DFT results

DFT (PBE) gives orthorhombic Cs₂Pt₃Se₂Te₂ in Fmm2 a calculated direct gap Eg^dir of 1.29 eV. hybrid DFT (HSE06) gives tetragonal Cs₂Cu₂Se₄Ti in P4₂/mcm a calculated direct gap Eg^dir of 2.69 eV. hybrid DFT (HSE06) predicts that K2SnAs2O6 in R-3m has a calculated direct gap Eg^dir of 4.46 eV, a ρ of 4.35 g/cc and an energy above the convex hull of competing phases of 13 meV/atom. hybrid DFT (HSE06) predicts that tetragonal O₄RhTa in I4₁md has a calculated direct gap Eg^dir of 2.76 eV. DFT (r2SCAN) predicts that monoclinic Bi₂LuO₈Re in Cm has a calculated direct gap Eg^dir of 3.08 eV. r2SCAN+rVV10 gives CaHAsO4·2H2O in Cc a calculated direct gap Eg^dir of 5.02 eV. hybrid DFT (HSE06) predicts that hexagonal As₄ClKO₆ in P6/mmm has a calculated direct gap Eg^dir of 4.84 eV. hybrid DFT (HSE06) gives monoclinic As₂Te₃ a calculated direct gap Eg^dir of 0.88 eV. As measured, it has a band gap of 0.43 eV. hybrid DFT (HSE06) gives orthorhombic O₃SeZn in Pnma a calculated direct gap Eg^dir of 5.40 eV. r2SCAN+U predicts that rhombohedral CoMnNi₂O₆ in R3 has a calculated direct gap Eg^dir of 1.34 eV. DFT (r2SCAN) predicts that triclinic AlO₁₃Sn₄Ta₃ in P1 has a calculated direct gap Eg^dir of 1.92 eV. hybrid DFT (HSE06) predicts that hexagonal K₂O₅Si₂ in P6₃ has a calculated direct gap Eg^dir of 6.08 eV.